{"compound": "antifluorite K2Se", "space_group": "Fm-3m", "system": "(111) surface, 8.6 Å film", "method": "PBE", "ionization potential [eV]": 3.36}
{"compound": "Ta3CoW2Mo3", "space_group": "R3", "method": "MACE-MPA-0 (machine-learned potential)", "incompressibility [GPa]": 262}
{"compound": "CsLaS2", "space_group": "R-3m", "system": "Cl substituting for S, 1 in 14", "method": "PBE", "substitutional energy [eV]": 0.29}
{"compound": "L12 Pt3Mn", "space_group": "Pm-3m", "system": "(111) facet, 9.1 Å thick film", "method": "PBE", "magnetic moment per atom [μ_B/atom]": 1.12}
{"compound": "HfZr2N3", "space_group": "P2_1/m", "method": "MACE-MPA-0 (machine-learned potential)", "average volume per atom [A^3/atom]": 12.0}
{"compound": "Ga3Al2As4Sb", "space_group": "Imm2", "method": "PBE", "calculated largest Eg near the Fermi energy [eV]": 0.372, "calculated gap between the highest occupied and lowest unoccupied levels [eV]": 0.372}
{"compound": "Ag2CuSn", "space_group": "Pmmn", "system": "(100) facet, 4.7 Å thick film", "method": "PBE", "mean density of states in a window of roughly ±0.2 eV centred on EF [states/eV per atom]": 0.518}
{"compound": "Fe7Co", "space_group": "Im-3m", "method": "PBE", "a-axis length [angstrom]": 5.682}
{"compound": "Nb2CIn MAX phase", "space_group": "P63/mmc", "method": "r2SCAN+SOC", "mean density of states in a window of roughly ±0.4 eV centred on EF [states/eV per atom]": 0.427}
{"compound": "orthorhombic GeS", "system": "nanosheet, 3L", "method": "HSE06@PBE", "calculated energy gap [eV]": 2.01, "experimental value": "GeS (Pnma): band gap = 1.6 eV (nanostructure, 60 layers, absorption edge)"}
{"compound": "cubic BaCl2", "space_group": "Fm-3m", "system": "(111) surface, 4.3 Å film", "method": "PBE0@PBE", "ionization potential [eV]": 8.41}
{"compound": "Hf4Se5Te3", "space_group": "Cm", "system": "P atom occupying a Se lattice site (P(Se)) (site 3 of 5), with 10% phosphorus", "method": "optB86b-vdW", "mean density of states in a window of roughly ±0.4 eV centred on EF [states/eV per atom]": 0.216}
{"compound": "Cs2PtCl6", "space_group": "Fm-3m", "method": "PBE", "average volume per atom [A^3/atom]": 32.8, "experimental value": "volume = 29.35 Å³/atom (diffraction)"}
{"compound": "L12 Pt3Ni", "system": "neutral Ni-on-Pt antisite defect (Ni(Pt)), 32-atom supercell", "method": "PBE", "remark": "doubtful", "cell spin magnetic moment [μ_B]": 0.000}
{"compound": "HfZrO4", "space_group": "Pc", "system": "(010) surface, 5.0 Å film", "method": "HSE06@PBE", "E_vac − E_CBM [eV]": 3.08}
{"compound": "C14 ScMn2", "space_group": "P6_3/mmc", "system": "(10-10) facet, 12.6 Å thick film", "method": "r2SCAN", "remark": "doubtful", "work function Φ [eV]": 3.25}
{"compound": "Au6Cu", "space_group": "R-3m", "method": "EAM (force field)", "average volume per atom [A^3/atom]": 16.0}
{"compound": "CdI2-type HfS2", "system": "nanosheet, 2L", "method": "HSE06", "E_vac − E_CBM [eV]": 5.01}
{"compound": "Si3Ge3N8", "space_group": "Pm", "method": "PBE", "calculated energy gap [eV]": 3.34}
{"compound": "InGaAs2", "space_group": "P3m1", "system": "(11-20) facet, 10.4 Å thick film", "method": "r2SCAN", "ionization potential [eV]": 5.25}
{"compound": "hexagonal CrSi2", "system": "(0001) facet, 6.4 Å thick film", "method": "BLYP", "remark": "doubtful: it includes the strain energy of another functional's geometry", "surface energy per unit area [J/m²]": 1.18}
{"compound": "δ-GaSe", "space_group": "P63mc", "method": "PBE+D3(BJ)", "a-axis length [angstrom]": 3.780, "c-axis lattice parameter [angstrom]": 31.88, "experimental value": "a = 3.755, c = 31.99 Å (hexagonal, c = 32.0 A polytype)"}
{"compound": "TiO2-II", "space_group": "Pbcn", "system": "(100) surface, 9.0 Å film", "method": "LDA", "⟨dNN⟩ [angstrom]": 1.834, "geometric slab thickness excluding atomic radii [angstrom]": 8.786, "shortest interatomic distance [angstrom]": 1.765}
{"compound": "LiNbO3-type ZnGeO3", "method": "PBE+D3", "calculated minimum direct energy gap [eV]": 1.274}